First-principles data

Q: What does DFT-HSE06 give for phi-AgIn2 (under uniaxial strain of +1.5% in the [110] direction)?
A: The atomic volume is 22.7 Å³/atom.
Measurements on unstrained AgIn2 (I4/mcm) find a volume of 22.17 Å³/atom (diffraction).

Task: estimate the DFT (LDA) result for tetragonal AsCuNpO (P4/nmm, tetragonal).
Answer: E_f -1.45 eV per atom

Task: estimate the DFT-PBEsol result for orthorhombic Cr2NbO8V (Pmmm, orthorhombic) (cell parameters taken from Ti2NbVO8).
Answer: average nearest-neighbor distance ⟨dNN⟩ 1.960 Å and ⟨d⟩ from the Cr site to its 6 NNs 1.967 Å

Task: estimate the PET-OMAD-S (machine-learned potential) result for tetragonal Ba4Ga (I4/m, tetragonal).
Answer: incompressibility 11 GPa

Task: estimate the PBEsol+DMFT result for cubic IrMnMoTa (F-43m, cubic).
Answer: maximum dynamically screened moment of a d shell in the paramagnetic state 3.079 μB and maximum short-time (τ = 0) d-shell moment 3.378 μB

Task: estimate the DFT-PBEsol result for monoclinic Nb4Ru5Ta (P2/m, monoclinic) (under uniaxial strain of +2.4% in the [001] direction).
Answer: calculated electronic band gap 0.00 eV

Task: estimate the MS1 result for hexagonal AsAuO2Ti4 (P-6m2, hexagonal).
Answer: E_f -1.52 eV per atom

Task: estimate the WC result for hexagonal NV3 (P6_322, hexagonal).
Answer: electronic density of states near the Fermi level (within about 0.2 eV) 1.160 states/eV per atom

Task: estimate the DFT-PBEsol result for monoclinic Cd3MgSe4 (C2/m, monoclinic) (under uniaxial strain of +3% in the [100] direction).
Answer: electronic density of states near the Fermi level (within about 0.2 eV) 0.144 states/eV per atom, E(ε) − E(0) 4.743 meV per atom and uniaxial stress (tension positive) 2.427 GPa

Q: What does DFT (LDA) give for Ti2FePtCo2Al2 (P-4m2) (remark: doubtful: it includes the strain energy of another functional's geometry)?
A: The E_f is -0.74 eV per atom.

Q: What does DFT-PBEsol give for monoclinic GdO4Ta (P2/c, monoclinic)?
A: The hole conductivity effective mass (directional harmonic mean) is 1.728 mₑ and the maximum local spin moment is 6.870 μB.

Q: What does WC give for tetragonal Au3Ca2Ga4Ni (P-4m2, tetragonal) ((100)-plane biaxial strain: +3.6%) (remark: doubtful)?
A: The electronic density of states near the Fermi level (within about 0.2 eV) is 0.486 states/eV per atom.